First-principles data

According to PET-MAD-S 1.6 (machine-learned potential), trigonal Cr6S (space group P-31m) has a volume of 12.1 Å³/atom.

According to GGA-PBEsol, rhombohedral HgCaBr2 (space group R-3m) has a volume of 34.9 Å³/atom.

At the vdW-DF-cx level, rhombohedral AlIn2ScN4 (space group R-3m) (ε_biax = +2.4% in the (0001) plane) shows a volume of 11.8 Å³/atom.

According to rev-vdW-DF2, hexagonal BiInO2 (space group P6_3/mmc) has a volume of 17.1 Å³/atom.

When unstrained SrSiO3 (C2/c) is measured, the volume is 14.92 Å³/atom (293 K, diffraction). At the r²SCAN level, cubic perovskite strontium metasilicate (uniaxial strain ε = +3% along [110]) shows a volume of 10.0 Å³/atom.

According to PET-OMat-S+D3(BJ) (machine-learned potential), monoclinic Ga2CuLiSe2S2 (space group C2) has a volume of 20.4 Å³/atom.

According to PET-OMat-S+D3(BJ) (machine-learned potential), Bi2H2ClI3 (space group P3m1) has a volume of 25.7 Å³/atom.

According to SCAN+rVV10, orthorhombic Au4PtBa (space group Cmmm) (P = 1 GPa) has a volume of 20.5 Å³/atom.